Simulation summary

BaSi<sub>2</sub> (space group P6/mmm), -1% axial strain in the [11-20] direction by BEEF-vdW (remark: without LO-TO splitting) → maximum zone-center phonon frequency (no LO-TO splitting) 406 1/cm; vs experiment: BaSi2 (orthorhombic, Pnma): highest zone-centre phonon 486 cm⁻¹ (film, Raman microscopy)
CoGe<sub>4</sub> (space group Ccce) by MACE-MPA-0 (machine-learned potential) (remark: doubtful) → G<sub>Hill</sub> 53.26 GPa, E<sub>Hill</sub> 135.6 GPa, highest Γ-point phonon frequency of the simulation cell 240.5 1/cm, Voigt-Reuss-Hill Poisson ratio ν<sub>VRH</sub> 0.273, longitudinal sound velocity v<sub>l</sub> (polycrystalline) 4.986 km s⁻¹, transverse sound velocity v<sub>t</sub> of the polycrystalline aggregate 2.787 km s⁻¹
ZnCdTe<sub>2</sub> (space group Pmc2<sub>1</sub>), +4.5% shear deformation between [100] and [001] by PBE0 → computed bandgap 2.4 eV
ZnCaAsF (space group P4/nmm) by PET-MAD-S 1.6 (machine-learned potential) → formation energy -2.1 eV per atom
MgBa<sub>2</sub>S<sub>3</sub> (space group P-3m1) by PET-MAD-S 1.6 (machine-learned potential) → lowest zone-center optical phonon frequency (negative if imaginary) 67.64 1/cm
KC<sub>2</sub>O<sub>2</sub> (space group C2/m), in the RbC<sub>2</sub>O<sub>2</sub> lattice by r²SCAN (remark: doubtful: it relaxed to a cell whose proportions differ from the given one's by over 8%) → lowest zone-center optical phonon frequency (negative if imaginary) 52.69 1/cm, average ε<sub>∞</sub> 2.456, n<sub>avg</sub> (long-wavelength limit, mean over directions) 1.567
TiZrSe<sub>2</sub>S<sub>4</sub> (space group Pm) by GFN1-xTB (tight binding) (remark: doubtful: it relaxed to a cell whose proportions differ from the given one's by over 8%) → mean atomic volume 18 Å3/atom
Pt<sub>2</sub>IrMo<sub>3</sub> (space group P4/mmm) by GGA-PBEsol → density of states N(E) averaged over approximately E<sub>F</sub> ± 0.2 eV 0.811 states/eV per atom, ħω_p (directional average) 6.021 eV, ω<sub>p</sub> (basal plane) 6.673 eV, ħω_p,c 4.438 eV, directionally averaged resistivity–mean free path product 8.312 10⁻¹⁶ Ω m², basal-plane resistivity scaling figure of merit (ρ<sub>0λ</sub>) 6.556 10⁻¹⁶ Ω m²
MoW<sub>4</sub>C<sub>4</sub> (space group I4/m), in the Ta<sub>4</sub>MoC<sub>4</sub> lattice by SCAN+rVV10 → density of states N(E) averaged over approximately E<sub>F</sub> ± 0.2 eV 0.440 states/eV per atom
K2NiF4-type SnBa<sub>2</sub>O<sub>4</sub>, ε<sub>biax</sub> = +1.6% in the (001) plane, all other strains zero by HSE06+BSE → index of refraction at 589 nm (excitons included) 2.149
AlCoZnZr (space group F-43m) by HISS → lowest zone-center optical phonon frequency (negative if imaginary) 135.7 1/cm
Al<sub>3</sub>Rh<sub>2</sub>Mn (space group P4/mmm) by r²SCAN → density of states N(E) averaged over approximately E<sub>F</sub> ± 0.2 eV 0.265 states/eV per atom, degree of spin polarisation around E<sub>F</sub> 6.33 %, highest spin moment of any atom 2.992 μB
AlAgSiS<sub>4</sub> (space group I-4) by r²SCAN → hole effective mass m<sub>h</sub>* harmonically averaged over directions 1.038 m0, G<sub>Hill</sub> 22.97 GPa, E<sub>Hill</sub> 58.67 GPa, elastic tensor component C<sub>11</sub> 66.43 GPa, elastic tensor component C<sub>12</sub> 24.87 GPa
In<sub>5</sub>CuY (space group P4/mmm) by optB88-vdW → density of states N(E) averaged over approximately E<sub>F</sub> ± 0.2 eV 0.456 states/eV per atom
Ca4Bi6O13 (space group Amm2), at 10 GPa by MACE-MPA-0+D3(BJ) (machine-learned potential) → mean atomic volume 14 Å3/atom
Sr2CdO3 (space group Immm), on the lattice of Ca2CdO3 by MS2 → computed bandgap 2.6 eV
MgK<sub>2</sub>BrClI<sub>2</sub> (space group Immm) by r²SCAN (remark: without LO-TO splitting) → maximum zone-center phonon frequency (no LO-TO splitting) 271 1/cm
rutile VO<sub>2</sub> (space group P4<sub>2</sub>/mnm), (110) biaxial strain, ε = +1.5% by HSEsol (remark: doubtful: the result may have an error that comes from the set-up or the analysis) → lowest zone-center optical phonon frequency (negative if imaginary) -243.2 1/cm
Al<sub>3</sub>InP<sub>4</sub> (space group I4/mmm), in the InAl<sub>3</sub>As<sub>4</sub> lattice by MS1 → density of states N(E) averaged over approximately E<sub>F</sub> ± 0.2 eV 0.472 states/eV per atom
CaRbAt<sub>3</sub> (space group P6<sub>3</sub>/mmc), in the CsCaAt<sub>3</sub> lattice by GGA-PBEsol → average ε<sub>∞</sub> 3.990, n<sub>avg</sub> (long-wavelength limit, mean over directions) 1.998, optical anisotropy Δn (n<sub>e</sub> − n<sub>o</sub>) -0.015
AlB2-type TiB<sub>2</sub> (space group P6/mmm), -0.75% axial strain in the [11-20] direction by GGA-PBEsol (remark: without LO-TO splitting) → maximum zone-center phonon frequency (no LO-TO splitting) 924 1/cm
In<sub>2</sub>SbTe (space group P4/mmm), in the Sc<sub>2</sub>SbTe lattice by GGA-PBEsol → density of states N(E) averaged over approximately E<sub>F</sub> ± 0.2 eV 0.271 states/eV per atom, average electron speed at the Fermi level 11.51 10⁵ m/s
Al<sub>5</sub>Ru<sub>3</sub> (space group P4mm) by GGA-PBEsol → intrinsic resistivity at 300 K 34 μΩ-cm
CoRhCaP<sub>2</sub> (space group I-4m2), +3% shear deformation between [110] and [001] by r²SCAN → density of states N(E) averaged over approximately E<sub>F</sub> ± 0.2 eV 0.448 states/eV per atom, degree of spin polarisation around E<sub>F</sub> 24.83 %, highest spin moment of any atom 1.107 μB, strain energy E<sub>s</sub> 3.652 meV/atom, shearing stress 2.619 GPa